Computed values

- TaScSbP (P-6m2, #187), +2.4% axial strain in the [1-100] direction: GGA-PBE DOS within ~0.2 eV of E_F 0.396 states/eV per atom
- Ag5PS4Cl2 (Amm2, #38), +3% axial strain in the [001] direction: HSE06@PBE calculated band gap E_g 2.6 eV [experiment: unstrained Ag5PS4Cl2 (Amm2): band gap = 2.71 eV (powder, UV-vis-NIR diffuse reflectance)]
- Pd2LaP2 (I4/mmm, #139), biaxial ε_∥ = +1.2%, (001) plane: rev-vdW-DF2 DOS within ~0.2 eV of E_F 0.296 states/eV per atom
- NbTaNa2O6 (R-3, #148): MACE-MPA-0 (machine-learned potential) Hill-averaged shear modulus G_H 52.53 GPa, E_Hill 139.3 GPa, elastic constant C11 252.2 GPa, elastic constant C12 68.04 GPa, elastic constant C13 81.52 GPa, elastic constant C33 236.2 GPa
- Zn5MgO6 (C222, #21), +3% axial strain in the [001] direction: r2SCAN+rVV10 calculated smallest direct gap 1.465 eV
- Cu5Ca (P6/mmm, #191), biaxial ε_∥ = +1%, (0001) plane: GGA-PBEsol (remark: doubtful) strain energy 0.956 meV/atom
- Ti2PbSrO6 (I-42m, #121), +2% axial strain in the [001] direction: GGA-PBE volume 12 Å3/atom
- SnHfO4 (Cmmm, #65), pressure: 8 GPa: HSE06@PBE calculated smallest direct gap 4.487 eV
- Ta4W3 (R-3m, #166): AM05 DOS within ~0.2 eV of E_F 0.880 states/eV per atom
- clinoenstatite (magnesium metasilicate), biaxial ε_∥ = -1.6%, (010) plane: r2SCAN meta-GGA effective mass of electrons 0.44 m₀
- Sc2GeSiO7 (Cm, #8): GGA-PBE calculated band gap E_g 4.4 eV
- MoTiH (Cm, #8): revPBE DOS within ~0.2 eV of E_F 0.764 states/eV per atom, Fermi velocity averaged over the Fermi surface 3.381 10⁵ m/s
- GaInSb2 (Cm, #8), biaxial ε_∥ = -1.2%, (100) plane: GGA-PBEsol a 23.28 Å, unit cell dimension b 4.411 Å, c 7.656 Å, mass per unit volume 5.739 g cm⁻³, mean nearest-neighbour (NN) spacing 2.678 Å, min. In–1NN distance 2.773 Å
- Zr3HfO8 (I-42m, #121), biaxial ε_∥ = +1.5%, (001) plane: GGA-PBE (remark: doubtful) min. Hf–1NN distance 2.097 Å, maximum distance from Hf to its first-shell neighbors 2.097 Å
- Ni3IrGeSi3 (Pm, #6), biaxial ε_∥ = -0.75%, (001) plane: revPBE DOS within ~0.2 eV of E_F 0.276 states/eV per atom
- NbNaF3 (Pm-3m, #221), pressure: 12 GPa: r2SCAN meta-GGA DOS within ~0.2 eV of E_F 0.976 states/eV per atom